Calculated properties

| Crystal | Symmetry | Case | measured | Functional | Cell volume per atom [A^3/atom] |
|---|---|---|---|---|---|
| cubic LaSc$_3$S$_4$ | Pm$\bar{3}$m | (001) in-plane biaxial strain of -0.75% | - | HSE06 | 20 |
| tetragonal CaMgO$_2$ | P4/nmm | - | - | B3PW91 | 13 |
| CTAS (Ca$_3$Al$_3$Si$_2$TaO$_{14}$) | - | - | - | HSE06 | 12 |
| rhombohedral Pb$_7$S$_5$Se$_2$ | R3m | - | - | PBEsol | 28 |
| rhombohedral ordered MgHf$_{0.5}$Ti$_{0.5}$O$_3$ | R3 | -0.75% [0001] uniaxial strain | - | r2SCAN | 11 |
| Na2CaGeCl6 | R3 | -1.5% biaxial strain in the (0001) plane | - | PBEsol | 25 |
| hexagonal BI$_3$ | P6$_3$/m | at 4 GPa | BI3 (P63/m) at ambient pressure: volume 38.48 Å³/atom (diffraction) | vdW-DF-C09 | 29 |
| trigonal Cd$_6$SSe$_2$Te$_3$ | P3m1 | - | - | Stillinger-Weber (force field) | 30 |
| PMCA Cu$_2$ZnSnS$_4$ | - | (001) in-plane biaxial strain of -3.6% | unstrained Cu2ZnSnS4 (I-4): volume 20.02 Å³/atom (293 K, diffraction) | HSEsol | 19 |
| tetragonal MgSc$_2$Sn | P4/mmm | - | - | LAK | 23 |
| tetragonal Ag$_2$ZnPbTe$_4$ | I$\bar{4}$2m | at 3 GPa | - | PBEsol | 30 |
| HfScAu8Zn2 | P-1 | - | - | HSE06 | 18 |
| orthorhombic LaGaO$_3$ | - | - | volume 11.74 Å³/atom (diffraction) | PBEsol | 12 |
| cubic spinel CdIn$_2$O$_4$ | - | +1% [001] uniaxial strain | unstrained CdIn2O4 (Fd-3m): volume 13.75 Å³/atom (diffraction) | HSE06 | 14 |
| trigonal ordered In$_{0.5}$Al$_{0.5}$N | P3m1 | at 4 GPa | - | PET-OMAD-S (machine-learned potential) | 13 |
| orthorhombic V$_2$MoO$_8$ | Cmm2 | - | volume 13.18 Å³/atom (diffraction) | PBEsol | 13 |
| tetragonal Ba$_2$TaO$_4$ | I4/mmm | at 2 GPa | - | r2SCAN | 16 |
| monoclinic KAgSbCl$_6$ | C2 | - | - | PBEsol | 30 |
| cubic ZnRhCuSi | F$\bar{4}$3m | - | - | PET-MAD-S 1.6 (machine-learned potential) | 13 |
| KRb2F3 | #139 | - | - | HSE06 | 30 |
| hexagonal HfGe | P6$_3$/mmc | NiAs-type before relaxation | - | AM05 | 20 |
| cubic VRuAs | F$\bar{4}$3m | - | - | r2SCAN | 16 |
| trigonal CaIr$_2$O$_6$ | P$\bar{3}$1m | - | - | MACE-MPA-0 (machine-learned potential) | 14 |
| tetragonal Co$_2$MoSi$_3$ | P$\bar{4}$m2 | - | - | HSE06 | 13 |